Simulation summary

Calculations on RbNaPb2As2 (space group P3m1) with DFT (PBEsol) yield a volume of 31 Å³ per atom.
Calculations on monoclinic Mn7FeB8 (space group Cm) with PET-OMat-S (machine-learned potential) yield a volume of 8 Å³ per atom.
With MACE-MPA-0 (machine-learned potential), we obtain for Rb (space group I4/mmm) (remark: doubtful) a volume of 88 Å³ per atom. When Rb (Im-3m) is measured, the volume is 87.10 Å³/atom (5 K, diffraction).
Calculations on MgTiN2 (space group R-3m) with HSE06 hybrid DFT yield a volume of 10 Å³ per atom.